Formula, Space group, Case, Functional, Remark, Result, measured
(11-20)-oriented ordered GaP0.5Sb0.5 surface, P3m1, 8.1 Å thin film, DFT (PBEsol), -, γ_surf 0.45 J m⁻², -
Sn3Si3C2Ge4, Pmm2, "As substitutional on Ge (site 4 of 4), As doping level: 12.5%", DFT (PBEsol), -, electronic density of states near the Fermi level (within about 0.4 eV) 0.166 states/eV per atom, -
KO3Br, -, "(11-20) thin film, roughly 12 angstroms thick", DFT (PBEsol), -, a-axis lattice constant 4.395 Å; unit-cell parameter b 6.493 Å; average nearest-neighbor distance ⟨d_NN⟩ 1.886 Å; vertical height h between the lowest and highest atoms 10.77 Å, -
Bi2S3, R-3m, "2D sheet, thickness of 2 layers", r2SCAN+rVV10, -, ionization potential 6.39 eV, -
SnGe2Si3N8, C2, "neutral vacant Ge site, calculated in a cell of 28 atoms", r2SCAN0, doubtful, calculated largest gap near E_F 2.814 eV, -
(10-10)-oriented MgTe surface, P63mc, 8.0 Å thin film, vdW-DF-cx, -, calculated band gap E_g 2.14 eV, bulk MgTe (F-43m): band gap 3.5 eV (quoted in the Experimental column of Table 1)
PbGeCSi, P3m1, -, DFT (PBEsol), -, a-axis lattice constant 3.795 Å; cell parameter along the c axis 6.306 Å, -
BaPbSn2F8, -, "neutral vacant F site (site 3 of 4) in a sheet, calculated in a cell of 24 atoms", DFT (PBE), doubtful, electron affinity 2.76 eV, -